First-principles data

According to r2SCAN, monoclinic Cu3AsTe2Se2 (C2) has a shortest distance from As to its first shell of neighbours of 2.496 Å and a longest distance from As to its first shell of neighbours of 2.669 Å. At the PET-OMat-S+D3(BJ) (machine-learned potential) level, trigonal Hf4TiS6Se4 (P3m1) (uniaxial strain ∥ [1-100]: +1%) shows an energy relative to the unstrained cell of 0.804 meV/atom and a uniaxial stress, positive in tension of 1.151 GPa. At the PET-OMAD-S (machine-learned potential) level, tetragonal Mg2AuAg (P4/mmm) shows a lowest optical phonon at the zone centre (negative if imaginary) of 50.51 cm⁻¹. According to LDA, trigonal Sc3InY2N6 (P3m1) (remark: doubtful: it includes the strain energy of another functional's geometry) has an energy of formation of -1.82 eV per atom. At the PET-OMAD-S+D3(BJ) (machine-learned potential) level, LiHfRhPb (F-43m) (remark: without LO-TO splitting) shows a top optical phonon of 380 cm⁻¹. At the PBEsol level, tetragonal HgSnAs2 (I-42d) shows an energy of formation of 0.00 eV per atom. At the rev-vdW-DF2 level, orthorhombic Zr2AuAg (Cmmm) (remark: doubtful: it includes the strain energy of another functional's geometry) shows an energy of formation of -0.30 eV per atom. According to r2SCAN, rhombohedral SrZnC2O6 (R-3) (under biaxial strain of +1.5% in the (10-10) plane, other dimensions fixed) has a mean distance to the nearest neighbour of 1.496 Å, a shortest distance from Sr to its first shell of neighbours of 2.557 Å and a longest distance from Sr to its first shell of neighbours of 2.574 Å. According to HISS, tetragonal AuInSn (P4_2/mmc) has a computed band gap of 0.00 eV. According to PET-OMAD-S (machine-learned potential), tetragonal Cd3Pt4Ag (I4/mmm) has a volume of 16.4 Å³ per atom. According to HSE06, orthorhombic Ti2Cr (Cmcm) has a density of states within about 0.2 eV of the Fermi level of 0.864 states/eV per atom. According to HSE06, monoclinic YScAu2O6 (P2/m) has a computed band gap of 1.65 eV. At the DD-r2SCANH level, monoclinic NaLiZnGeSe4 (Pc) shows a computed smallest direct gap of 3.378 eV. According to SCAN+rVV10, trigonal Al6PAs2Sb3 (P3m1) (biaxial ε∥ = -1.5%, (0001) plane) has a computed smallest direct gap of 0.744 eV. At the r2SCAN+D3(BJ) level, monoclinic I2Br (C2) shows a shortest distance from Br to its first shell of neighbours of 2.715 Å and a longest distance from Br to its first shell of neighbours of 2.763 Å. According to SCAN+rVV10, thortveitite-type In2Ge2O7 (C2/m) (+3.6% shear, axes [100] and [010]) has an energy relative to the unstrained cell of 1.701 meV/atom and a shear stress of 1.800 GPa. According to r2SCAN, YScPd2Ga2 (P-3m1) has an energy of formation of -0.93 eV per atom. At the r2SCAN level, triclinic AgC2SeSO6F6 (P1) (remark: doubtful: it includes the strain energy of another functional's geometry) shows an energy of mixing from AgC2S2O6F6 and AgC2Se2O6F6 in the P-1 structure of -0.335 meV/atom. At the PET-MAD-S 1.6 (machine-learned potential) level, Ta3Nb5Pt2 (Amm2) (remark: without LO-TO splitting) shows a top optical phonon of 224 cm⁻¹. According to WC, β-cristobalite SiO2 (I-42d) (+3.6% shear, axes [110] and [001]) has an energy relative to the unstrained cell of 1.383 meV/atom and a shear stress of 0.825 GPa. According to r2SCAN, Al2SbAs (P-4m2) (3 + 3 superlattice) has an energy of formation of -0.42 eV per atom. At the PBEsol level, YAlO3 (P63cm) shows a computed band gap of 3.97 eV. According to r2SCAN, Rb2MgHgF6 (Fm-3m) has a lattice constant a of 8.563 Å, a density of 5.393 g/cm³ and a mean distance to the nearest neighbour of 2.224 Å. According to HSE06, tetragonal Mg4Al (I4/m) (remark: without LO-TO splitting) has a top optical phonon of 253 cm⁻¹. At the LDA level, hexagonal BaAuIn (P-6m2) (in the BaPdIn lattice) shows a density of states within about 0.2 eV of the Fermi level of 0.585 states/eV per atom and a mean Fermi velocity of 5.834 10⁵ m/s. According to HISS+SOC, monoclinic Cu2TiSe3 (C2/m) (in the Cu2HfSe3 lattice) has a computed smallest direct gap of 1.487 eV. At the optB88-vdW level, orthorhombic AlB2N3 (Imm2) (biaxial ε∥ = -1%, (010) plane) shows a computed band gap of 3.23 eV. According to PBEsol0, rhombohedral InAlPSb (R3m) (uniaxial strain ∥ [1-100]: -1.2%) has a computed band gap of 0.72 eV. At the optB88-vdW level, 1T-TaS2 (uniaxial strain ∥ [11-20]: +1.2%) shows a volume of 19.8 Å³ per atom. Experiment gives unstrained TaS2 (Fmm2) a volume of 35.06 Å³/atom (diffraction). At the PET-OMAD-S (machine-learned potential) level, rhombohedral YAuS2 (R-3m) shows a volume of 25.9 Å³ per atom. At the LDA level, hexagonal MgCdZnS3 (P6_3mc) shows a volume of 21.5 Å³ per atom. According to PET-MAD-S 1.6 (machine-learned potential), trigonal CdO (P3m1) has a volume of 16.2 Å³ per atom. Experiment gives CdO (Fm-3m) a volume of 12.95 Å³/atom (diffraction).